First-principles data

PET-OMAD-S (machine-learned potential) gives orthorhombic Zn2AgLa in Pnma, No. 62 a volume per atom of 20.0 Å³ per atom.
r2SCAN gives Ba2SrPb2Nb4O15 in P3m1 a volume per atom of 13.9 Å³ per atom.
r2SCAN+D3(BJ) predicts that Mg2C in Fm-3m has a volume per atom of 13.1 Å³ per atom.
rVV10 gives orthorhombic ZnTeMoO6 in P21212, No. 18 a volume per atom of 13.5 Å³ per atom. Experimentally, it has a volume of 13.16 Å³/atom (293 K, diffraction).
r2SCAN predicts that orthorhombic Ga3Ir3Ti2HfCa3 in Imm2, No. 44 has a volume per atom of 17.0 Å³ per atom.
HSE06 predicts that monoclinic Al2Ga2InSb5 in Cm, No. 8 has a volume per atom of 30.2 Å³ per atom.
PBEsol predicts that cubic CrAsTe in P213, No. 198 has a volume per atom of 20.6 Å³ per atom.
PBEsol gives triclinic SrCl4 in P-1, No. 2 a volume per atom of 28.8 Å³ per atom.